Simulation summary

compound & space group & theory & volume [Å³/atom] & observed \\
\hline
Rb2PdF3Cl & Amm2 & DFT (r2SCAN) & 22.4 & - \\
RbICl6 & R-3m & DFT-LDA & 26.7 & - \\
TiY$_8$ & I4/mmm & PET-MAD-S 1.6 (machine-learned potential) & 31.2 & - \\
CdMgS$_2$ & Cm & hybrid DFT (HSE06) & 24.1 & - \\
AgCa & Pm$\bar{3}$m & DFT (PBEsol) & 24.1 & AgCa (Cmcm): volume 27.22 Å³/atom (diffraction) \\
Mg$_6$Y$_4$Si$_3$Ge & P1 & SevenNet-l3i5 (machine-learned potential) & 22.2 & - \\
V16AlIn & C2/m & DFT (r2SCAN) & 13.9 & - \\
TiWMo4Cr2C8 & Fmm2 & DFT (PBEsol) & 9.7 & - \\
Ni$_3$Ge$_2$ & Pmma & MACE-MPA-0 (machine-learned potential) & 13.0 & - \\
Sc$_6$AsS$_5$ & C2/m & DFT (PBEsol) & 17.5 & - \\
Al$_3$BiO$_6$ & C2 & SevenNet-0 (machine-learned potential) & 14.2 & - \\
ZnCdMgS$_3$ & Imm2 & DFT-LDA & 21.7 & - \\